PBEsol predicts that Ru2PtNi in P4/mmm (+2.4% uniaxial strain along [100]) has a volume of 13 Å³/atom. PBE predicts that manganese nickel nitride in Pm3̄m has a density of states within about 0.2 eV of the Fermi level of 1.269 states/eV per atom. r2SCAN gives rock-salt YAs in Fm-3m (on the lattice of ErAs) a density of states within about 0.2 eV of the Fermi level of 0.081 states/eV per atom. PBE gives Ag₃Cu₃Sn₂ in Pm (-1% biaxial strain parallel to (100)) a longest distance from Sn to its first shell of neighbours of 3.140 Å and a strain normal to the (100) plane of 1.529 %. PBE gives an ultrathin sheet of vanadium disulfide (at the lattice parameters of SnS₂) a work function of 6.1 eV. r2SCAN gives Ta6CN2 in P312 a volume of 13 Å³/atom. Experiment gives In (I4/mmm) a volume of 26.14 Å³/atom (diffraction). PET-OMat-S (machine-learned potential) predicts that indium in P6₃/mmc (input structure in space group P63/mmc) has a volume of 28 Å³/atom. PET-OMAD-S (machine-learned potential) gives Na₂SiMoO₆ in R3̄ (remark: without LO-TO splitting) a highest zone-center phonon frequency of 920 cm-1. PBEsol gives GeMgSeTe in P4/mmm a volume of 23 Å³/atom. PBEsol gives SrMgGe in F4̄3m a bulk modulus of 39 GPa. PBE+D3(BJ) gives NbSeTe in P-6m2 (+1.5% shear strain between [11-20] and [0001]) a mean distance to the nearest neighbour of 2.692 Å, a shortest distance from Nb to its first shell of neighbours of 2.606 Å and a longest distance from Nb to its first shell of neighbours of 2.782 Å. r2SCAN predicts that fluorite-type nickel disilicide has a density of states within about 0.2 eV of the Fermi level of 0.271 states/eV per atom and a mean Fermi velocity of 6.647 10⁵ m/s. PET-OMat-S (machine-learned potential) predicts that Ga₅AlP₅Sb in P3m1 has a shear modulus (Hill average) of 40.82 GPa, a Young's modulus (Hill average) of 102.0 GPa, an elastic constant C11 of 123.1 GPa, an elastic constant C12 of 44.37 GPa, an elastic constant C13 of 31.38 GPa and an elastic constant C33 of 149.2 GPa. PBEsol gives RbNaLi₂O₂ in Pmn2₁ (ε_[001] = -1.2%, uniaxial) a mean electron effective mass of 0.45 m_e. Experimentally, unstrained Ti2N (P42/mnm) has a density of 4.913 g/cm³ (X-ray density). Experimentally, unstrained Ti2N (δ', I41/amd) has a = 4.144, c = 8.787 Å. PBEsol gives δ′-Ti2N in I41/amd (+3% biaxial strain in the (001) plane) a lattice constant a of 4.229 Å, a lattice constant c of 8.612 Å, a density of 4.732 g/cm³, a mean distance to the nearest neighbour of 2.008 Å, a shortest distance from N to its first shell of neighbours of 2.008 Å and a longest distance from N to its first shell of neighbours of 2.120 Å. PBEsol gives Mg₄TiSiO₈ in P3m1 a volume of 11 Å³/atom. r2SCAN predicts that HfNiSi in F4̄3m has a hole mass (harmonic mean over directions) of 0.623 m_e, a shear modulus (Hill average) of 98.51 GPa, a Young's modulus (Hill average) of 247.1 GPa, an elastic constant C11 of 299.2 GPa and an elastic constant C12 of 101.7 GPa. PBEsol gives ZnNiCd2F8 in Immm a density of 5.230 g/cm³, a mean distance to the nearest neighbour of 2.038 Å, a lattice constant a of 6.559 Å, a lattice constant b of 6.948 Å, a lattice constant c of 6.980 Å and a mean distance from the Ni site to its 6 nearest neighbours of 2.017 Å. PBE+D3(BJ) predicts that HgZnAsI in P3m1 has a volume of 29 Å³/atom. r2SCAN predicts that marcasite-type RuAs2 in Pnnm has a calculated smallest direct gap of 0.945 eV. SevenNet-0+D3(BJ) (machine-learned potential) predicts that InAlAsSb in Pmm2 (+0.75% biaxial strain in the (100) plane) has an energy relative to the unstrained cell of 0.837 meV/atom and a mean in-plane stress, positive in tension of 0.619 GPa. PBEsol predicts that platinum(II) sulfide in P4₂/mmc (-3% biaxial strain parallel to (100)) has an energy relative to the unstrained cell of 34.31 meV/atom and a mean in-plane stress, positive in tension of -10.33 GPa. When Bi2SeTe2 (R-3m) is measured, the formation enthalpy is -112 kJ/mol. LDA predicts that Bi₂SeTe₂ in R3̄m has a formation energy of -0.3 eV/atom. MACE-MPA-0 (machine-learned potential) predicts that half-Heusler ScPtSb in F4̄3m has a lowest optical phonon at the zone centre (negative if imaginary) of 145.1 cm⁻¹.